Simulation summary

formula, symmetry, system, theory, remark, K0 [GPa], experiment
GdB6 (gadolinium hexaboride), Pm-3m, -, hybrid DFT (HSE06), -, 182, "bulk modulus 190 GPa (single crystal, 298 K, X-ray compression)"
GdPdBi, F-43m, -, hybrid DFT (HSE06), -, 84, -
chalcopyrite copper gallium telluride, -, based on the r²SCAN-rVV10 crystal structure, "AFQMC, under hydrostatic pressure", "in a supercell of 8 atoms, carried to the infinite crystal by the RPA", 58, bulk modulus 44 GPa (chalcopyrite)
siderite (iron carbonate), R-3c, -, "revPBE, under hydrostatic pressure", -, 81, bulk modulus 117 GPa
CeRhAs, Pnma, -, "r2SCAN, Reuss's bound, as under hydrostatic pressure", -, 98, "bulk modulus 70 GPa (250 K, synchrotron powder XRD in a diamond anvil cell to 2.5 GPa)"
chalcopyrite copper gallium diselenide, I-42d, -, AM05, -, 68, bulk modulus 71 GPa (chalcopyrite)
NaCl-type terbium nitride, -, -, "r2SCAN, Reuss's bound at 300 K", -, 166, bulk modulus 176 GPa (high-pressure X-ray powder diffraction to 43 GPa)
Ba2YCu4O8 (Y-124), Cmmm, -, PBE+D3, -, 113, "bulk modulus 118 GPa (powder, neutron diffraction)"
MgCr2O4 (magnesium chromite), Cmcm, -, MS2, -, 203, "bulk modulus 185.4 GPa (with its pressure derivative fixed at 4, by x-ray diffraction under pressure)"
CuSe3Br, Pmna, -, "SCAN, Reuss's bound, as under hydrostatic pressure", -, 16, -
hafnium tin carbide MAX phase, P63/mmc, -, hybrid DFT (HSE06), -, 148, bulk modulus 169 GPa (MAX phase)
GdVO4 (gadolinium vanadate), I41/amd, -, LAK, -, 134, "bulk modulus 114.6 GPa (powder, ultrasonic measurements)"
scheelite-type calcium molybdate, I41/a, -, optB86b-vdW, -, 82, "bulk modulus 81 GPa (powellite, single crystal, 298 K, adiabatic)"
bcc tungsten, -, -, vdW-DF2, -, 270, bulk modulus 310 GPa (bcc)
Lu2O3 (lutetium oxide), Ia-3, -, revPBE, -, 140, "bulk modulus 144 GPa (powder, equation of state)"
diopside (calcium magnesium metasilicate), -, -, "PBE0, Reuss's bound, as under hydrostatic pressure", -, 104, bulk modulus 113 GPa (diopside)
rhombohedral bismuth, -, -, BEEF-vdW, -, 25, bulk modulus 31.3 GPa (cast)
Nb2CAs MAX phase, -, -, AM05, -, 224, "bulk modulus 224 GPa (295 K, synchrotron X-ray diffraction in a diamond anvil cell to 41 GPa)"
alpha-NiS, P63/mmc, -, optB86b-vdW, -, 145, "bulk modulus 156 GPa (NiAs type, isothermal, powder XRD)"
PrFe4P12, Im-3, -, DFT-PBEsol, -, 174, -
scheelite-type BaWO4, I41/a, -, "BLYP, under hydrostatic pressure", -, 52, "bulk modulus 57 GPa (scheelite, powder x-ray diffraction under pressure)"
2H-zinc sulfide, -, -, rVV10, -, 70, bulk modulus 80 GPa (energy-dispersive x-ray diffraction in a diamond anvil cell)
scheelite-type lead tungstate, I41/a, -, PBE+D3, D3 may have made this false, 63, "bulk modulus 64 GPa (scheelite type, 298 K, K' fixed at 4)"
LiH (lithium hydride), Fm-3m, at the r²SCAN equilibrium geometry, RPA, -, 36, "bulk modulus 35.3 GPa (polycrystal, 298 K, isothermal, 6Li isotope, Born-Mayer fit, static compression)"
alunite (KAl3(SO4)2(OH)6), -, -, "r2SCAN+D4, Reuss's bound, as under hydrostatic pressure", -, 61, -
WB4 (tungsten tetraboride), P63/mmc, -, PBE0, -, 316, "WB4 (hexagonal hP10, P63/mmc): bulk modulus 262.5 GPa (single crystal, 295 K, single-crystal X-ray diffraction under pressure to 54 GPa)"
cubic strontium germanate, -, -, revPBE+D3, -, 166, "bulk modulus 203 GPa (powder, synchrotron X-ray diffraction at 22-55 GPa)"
rhombohedral bismuth ferrite, R3c, -, "optB88-vdW, Reuss's bound, as under hydrostatic pressure", -, 105, "bulk modulus 100 GPa (powder, synchrotron XRD in a diamond anvil cell at room temperature)"
NdScO3 (neodymium scandate), Pnma, -, DFT (LDA), -, 187, -
gray antimony (Sb), -, -, "r2SCAN, Reuss's bound, as under hydrostatic pressure", -, 29, bulk modulus 40.4 GPa (piston-cylinder compression)
monoclinic arsenic telluride, -, -, DFT (r2SCAN), -, 18, "bulk modulus 24 GPa (powder, high-pressure X-ray diffraction)"
cadmium chromium selenide spinel, -, -, optB88-vdW, -, 69, "bulk modulus 81 GPa (powder, 300 K, synchrotron XRD in helium)"